Al2O3 (No. 8); HSE06; computed max. energy gap near EF 6.066 eV; computed energy gap between occupied and unoccupied states 6.066 eV; vs measured: Al2O3 (R-3c): band gap 9.57 eV (at an unstated temperature, by vacuum ultraviolet spectroscopy)
In3Al2As4Sb (No. 5), Zn(Al) defect (next to 4 As), site fraction 1/6; SCAN+rVV10; computed max. energy gap near EF 0.321 eV; computed energy gap between occupied and unoccupied states 0.000 eV
LiLuNiSn (No. 216), Vac(Li)[0] defect, 32-atom simulation cell; WC; computed max. energy gap near EF 0.348 eV; computed energy gap between occupied and unoccupied states 0.000 eV
LaAgSeTe (No. 14), S(Te) defect, site fraction 1/8; HSE06; computed max. energy gap near EF 1.381 eV; computed energy gap between occupied and unoccupied states 1.381 eV
Ga3Al5As7Sb (No. 8), Vac(As)[0] defect (site 6 of 7), 32-atom simulation cell; HSE06 (remark: doubtful); computed max. energy gap near EF 0.220 eV
Pb5SSe4 (I4/m); BEEF-vdW; computed max. energy gap near EF 0.393 eV; computed energy gap between occupied and unoccupied states 0.393 eV
Rb3FeO3 (No. 12), Sn(Fe) defect, site fraction 1/6; DD-r²SCANH (remark: doubtful); computed max. energy gap near EF 2.433 eV
cubic double perovskite Sr2AlTaO6, Au(Ta) defect, site fraction 1/4; AM05 (remark: doubtful); computed max. energy gap near EF 1.779 eV
Ba3MgTaNbO9 (No. 156), Vac(O)[0] defect (next to 1 Mg and 1 Ta), 30-atom simulation cell; evGW@r²SCAN; computed max. energy gap near EF 2.396 eV
Rb2Ti6O13 (No. 12), Vac(O)[0] defect (site 6 of 7), 42-atom simulation cell; GW (G₀W₀@r²SCAN); computed max. energy gap near EF 2.345 eV; computed energy gap between occupied and unoccupied states 2.106 eV
Sr4PbSe5 (No. 87); r²SCAN0; computed max. energy gap near EF 3.948 eV; computed energy gap between occupied and unoccupied states 3.948 eV
wurtzite-stannite MgCu2SiSe4, Co(Cu) defect, site fraction 1/8; PBEsol; computed max. energy gap near EF 0.299 eV; computed energy gap between occupied and unoccupied states 0.299 eV
BaNiO2 (No. 63); HSE06; computed max. energy gap near EF 2.787 eV; computed energy gap between occupied and unoccupied states 2.787 eV
Si5CGe4 (I-4), B substituting for Si (next to 1 C), 1 in 15; HSE06; computed max. energy gap near EF 0.918 eV; computed energy gap between occupied and unoccupied states 0.000 eV
ZnGeO3 (No. 62), Cu(Ge) defect, site fraction 1/8; HSE06; computed max. energy gap near EF 2.035 eV; computed energy gap between occupied and unoccupied states 1.200 eV; net spin magnetic moment per cell 1 μB; largest local spin magnetic moment μ_spin 0.573 μB
α-RuP4, Ge(P) defect (next to 3 P and 1 Ru), site fraction 1/24; BLYP; computed max. energy gap near EF 0.533 eV; computed energy gap between occupied and unoccupied states 0.000 eV; vs measured: undoped RuP4 (r, CdP4 type, P21/c): band gap 0.38 eV (powder, 300 to 500 K, thermal gap, twice the resistivity activation energy, resistivity vs temperature)
CdI2-type SnSe2, Pd(Sn) defect, site fraction 1/9; GW (G₀W₀@r²SCAN); computed max. energy gap near EF 1.445 eV; computed energy gap between occupied and unoccupied states 1.445 eV; vs measured: undoped SnSe2 (CdI2 type (C6), P-3m1): band gap 1.0 eV (indirect)
Ga3Al4BN8 (Cm), neutral Al vacancy (site 3 of 3), 32-atom cell; r2SCAN (remark: doubtful: the cell, or its vacuum, may be too small for this result); computed max. energy gap near EF 2.242 eV; computed energy gap between occupied and unoccupied states 0.884 eV
HgZn5S4Se2 (No. 1); HSEsol; computed max. energy gap near EF 1.819 eV; computed energy gap between occupied and unoccupied states 1.819 eV
BaNiO3 (No. 186), Ag(Ni) defect, site fraction 1/6; optB88-vdW; computed max. energy gap near EF 0.485 eV; computed energy gap between occupied and unoccupied states 0.000 eV
ordered Sn0.75Ge0.25O2 (No. 47); HSE06@PBE; computed max. energy gap near EF 2.612 eV; computed energy gap between occupied and unoccupied states 2.612 eV
SnSi3C2Ge2 (No. 5), Vac(Ge)[0] defect, 32-atom simulation cell; TPSSh; computed max. energy gap near EF 0.365 eV; computed energy gap between occupied and unoccupied states 0.365 eV
BiGaSe3 (P-1), neutral F interstitial, 30-atom cell; PBEsol; computed max. energy gap near EF 0.627 eV; computed energy gap between occupied and unoccupied states 0.000 eV
Cr2TiO4 (No. 15), Vac(Ti)[0] defect, 28-atom simulation cell; HISS; computed max. energy gap near EF 3.385 eV; computed energy gap between occupied and unoccupied states 3.385 eV; net spin magnetic moment per cell 0.000 μB; largest local spin magnetic moment μ_spin 3.151 μB